{"compound": "Na2O", "space_group": "Pn-3m", "system": "on the lattice of Ag2O", "method": "SevenNet-0 (machine-learned potential)", "lowest optical phonon at the zone centre (negative if imaginary) [cm⁻¹]": -131.4}
{"compound": "Pb2SSe", "space_group": "P2/m", "method": "DFT (PBEsol)", "volume [Å³/atom]": 27.0}
{"compound": "wurtzite aluminum antimonide", "experiment": "AlSb (F-43m): shear modulus 31.9 GPa, Young's modulus 83 GPa (polycrystal, 298 K)", "method": "MACE-MPA-0 (machine-learned potential)", "shear modulus (Hill average) [GPa]": 24.27, "Young's modulus (Hill average) [GPa]": 62.93, "elastic constant C11 [GPa]": 85.85, "elastic constant C12 [GPa]": 39.19, "elastic constant C13 [GPa]": 30.78, "elastic constant C33 [GPa]": 90.81}
{"compound": "Cd4SSe2Te", "space_group": "#156", "system": "-1.5% biaxial strain in the (0001) plane", "method": "PET-OMat-S (machine-learned potential)", "energy relative to the unstrained cell [meV/atom]": 3.243, "mean in-plane stress, positive in tension [GPa]": -1.162}
{"compound": "NaLiFeF4", "space_group": "Imma", "method": "PBE+U", "volume [Å³/atom]": 12.9}
{"compound": "ZnSiN2", "space_group": "R3m", "method": "LDA (VWN)", "hole mass (harmonic mean over directions) [m_e]": 0.575}
{"compound": "Cu2SeTe", "space_group": "#187", "method": "DFT-LDA", "density of states within about 0.2 eV of the Fermi level [states/eV per atom]": 0.542, "mean Fermi velocity [10⁵ m/s]": 6.851}
{"compound": "cubic PZO", "space_group": "#221", "experiment": "PbZrO3 (Pbam): volume 14.25 Å³/atom (300 K, diffraction)", "method": "AM05", "volume [Å³/atom]": 14.3}